According to optB86b-vdW, Au5SnAs2 (space group Immm) has a near-Fermi-level density of states (DOS, window half-width ≈ 0.2 eV) of 0.375 states/eV per atom.
At the PET-OMat-S (machine-learned potential) level, CaSrZn2Sn2 (space group P-3m1) shows a G_VRH of 29.42 GPa, an E_Hill of 70.54 GPa, a C11 of 104.8 GPa, a C12 of 25.93 GPa, a C13 of 21.75 GPa and a C33 of 40.52 GPa.
At the WC level, Pb3SeTe2 (space group I4/mmm) shows a computed band-gap energy of 0.29 eV.
According to DFT (r2SCAN), MoPt3Co2 (space group P-6m2) has a magnetization M of 0.79 μB/atom.
According to EAM (force field), Co (space group Fm-3m) (-1% uniaxial strain along [001]) has a strain energy E_s of 0.549 meV atom⁻¹ and a tension-positive uniaxial stress of -1.518 GPa.
According to hybrid DFT (HSE06), Sc2CuAgTe4 (space group Ima2) has a mass per unit volume of 6.166 g/cm^3, an average distance from each atom to its closest neighbor of 2.767 Å, a unit-cell edge length a of 9.608 Å, a b of 9.627 Å, a unit-cell edge length c of 8.988 Å and an average distance from the Cu site to its 4 nearest neighbors of 2.697 Å.
According to vdW-DF-cx, PdCuAuIn (space group Pmmm) has a near-Fermi-level density of states (DOS, window half-width ≈ 0.2 eV) of 0.358 states/eV per atom and an avg. Fermi velocity v_F of 7.823 10⁵ m/s.
According to DFT (r2SCAN), MgGaSbS (space group R3m) has a volume per atom of 26.2 Å^3/atom.
At the DFT (r2SCAN) level, Sc4SSe5 (space group C2/m) shows a minimum distance from Sc to its nearest neighbors of 2.571 Å and a d_max from Sc to its first coordination shell of 2.779 Å.
At the Stillinger-Weber (force field) level, Cd5Hg2Te7 (space group R3m) shows a volume per atom of 33.9 Å^3/atom.
At the SevenNet-0 (machine-learned potential) level, Sr2Pd4ZnGe3 (space group P-4m2) (on the lattice of Sr2Pd4ZnSi3) shows a bulk modulus B of 108 GPa.
According to HSE06+D3, CSe2 (space group Pnma) (remark: doubtful) has an electron band mass of 1.34 m₀.
At the DFT (r2SCAN) level, Nb2MoNi (space group P4/mmm) shows a volume per atom of 15.5 Å^3/atom.
According to DFT (LDA), WMn2GaB4 (space group Pmmm) has a magnetization M of 0.23 μB/atom.
At the hybrid DFT (HSE06) level, Y4SnSbS2 (space group P2/m) (-2.4% biaxial strain in the (010) plane, other dimensions held) shows a computed band-gap energy of 0.00 eV.
According to DFT (LDA), SnSi2O6 (space group C222) (C222 order with 33% unlike pairs) (remark: doubtful: it includes the strain energy of another functional's geometry) has a configurational energy relative to the ordered C222 structure containing 67% unlike pairs of 4.048 meV atom⁻¹.
At the hybrid DFT (HSE06) level, KInBa2Br6 (space group R3) shows a computed band-gap energy of 4.53 eV.
According to DFT (PBEsol), LaNiGe (space group P63/mmc) has a formation energy of -0.73 eV per atom.
Experiment gives unstrained Na2FeC5N6H4O3 (Pnnm) a volume of 13.72 Å³/atom (293 K, diffraction). According to MS1, Na2FeC5N6H4O3 (space group Pnnm) (-2% biaxial strain in the (001) plane) has a volume per atom of 13.4 Å^3/atom.
According to DFT (r2SCAN), Pb5CdSe6 (space group C2/m) has a formation energy of -0.67 eV per atom.
According to DFT (r2SCAN), Pd3Co2AgIn2 (space group R3m) has a mass per unit volume of 10.17 g/cm^3, an average distance from each atom to its closest neighbor of 2.700 Å, a unit-cell edge length a of 4.480 Å, a unit-cell edge length c of 21.84 Å and a first-shell ⟨d⟩ at the Co site of 2.843 Å.
Experimentally, Mg2GeO4 (spinel, Fd-3m) at ambient pressure has a refractive index of 1.768 (at 589 nm). According to HSE06+BSE, gamma-magnesium orthogermanate (at 7.5 GPa) has a n_BSE(589 nm) of 1.821.
At the DFT (PBEsol) level, TiPd2Ag4 (space group C2/m) (-1% uniaxial strain along [010]) shows a near-Fermi-level density of states (DOS, window half-width ≈ 0.2 eV) of 0.475 states/eV per atom, a strain energy E_s of 0.202 meV atom⁻¹ and a tension-positive uniaxial stress of -0.402 GPa.
At the PET-OMat-S (machine-learned potential) level, VRuFeIn (space group F-43m) shows a bulk modulus B of 192 GPa.